First-principles data

formula; symmetry; case; expt.; theory; remark; result
β-ruthenium tetraphosphide; #2; Tc-for-Ru substitution (site 1 of 2), 1 in 6; -; DFT (PBEsol); -; "lattice constant a 4.695 Å; lattice constant b 7.153 Å; lattice constant c 7.496 Å; mean distance from the doped site to its 6 nearest neighbours 2.350 Å; change in volume per atom 0.330 %"
K1 Na1 Pb7; #156; -; -; DFT (PBE); doubtful: the cell and its end members may not have kept one structure; energy of mixing from K2Pb7 and Na2Pb7 in the P-3m1 structure 0.645 meV/atom
InGaSe2; P-6m2; neutral In vacancy, 32-atom cell, from the pure elements; -; DFT-LDA; -; formation energy 2.58 eV
M'-type yttrium tantalate; -; -; formation enthalpy -2067 kJ/mol (M' monoclinic, powder, 298 K, oxide melt solution calorimetry with literature oxide enthalpies); DFT (PBEsol); doubtful: it includes the strain energy of another functional's geometry; formation energy -3.39 eV/atom
Ba1 Cu1 Ga1 P2; #119; (100) slab, 5.9 Å film; -; DFT (PBE); -; "mean distance to the nearest neighbour 2.500 Å; distance between the film's outermost nuclei 4.560 Å; shortest distance between two atoms 2.277 Å"
Ag1 Cu6; #12; -; -; DFT (PBEsol); -; volume 12.2 Å³/atom
gallium telluride (GaTe); -; neutral Te on the Ga site (site 2 of 3) in a sheet, 36-atom cell, Te-rich; -; PET-OMat-S (machine-learned potential); -; formation energy 1.11 eV
Ge3Si11; R3m; neutral Ge vacancy (next to 4 Ge), 42-atom cell, Ge-rich; -; MACE-MPA-0 (machine-learned potential); -; formation energy 1.69 eV
Ti2NbN3; I4/mmm; (001) surface, 6.5 Å film; -; DFT (PBE); -; "mean distance to the nearest neighbour 2.093 Å; distance between the film's outermost nuclei 4.508 Å; shortest distance between two atoms 2.019 Å"
EuAg5; P6/mmm; -; volume 21.17 Å³/atom (diffraction); MACE-MPA-0 (machine-learned potential); -; volume 22.2 Å³/atom
HfTaC2; R-3m; -; -; DFT-LDA; -; "lattice constant a 3.169 Å; lattice constant c 15.60 Å"
lithium metatitanate (Li₂TiO₃); #71; -; Li2TiO3 (C2/c): volume 8.86 Å³/atom (diffraction); DFT (PBEsol); -; volume 8.5 Å³/atom
rhombohedral gallium fluoride; -; neutral interstitial Ga, 32-atom cell, F-rich; -; DFT (PBEsol); doubtful; formation energy 13.78 eV
ordered Hf₀.₇₅Zr₀.₂₅Se₂; -; ultrathin sheet; -; r2SCAN meta-GGA; doubtful; electron effective mass 0.40 m_e
Al2 C1 S1; #160; neutral Al vacancy defect (4-fold site), under -2% of biaxial strain in the (0001) plane (on the ordered crystal's own axes), 28-atom cell; -; DFT (PBEsol); doubtful: the moment doesn't fit the electron count, so bands are partly filled on this k-mesh; "net spin moment of the cell 0.899 μB; largest spin moment on one atom 0.223 μB"
Cd1 Mg1 O6 Sn2; #146; Zn-for-Cd substitution, 1 in 4; -; PET-OMat-S (machine-learned potential); -; substitution energy -0.35 eV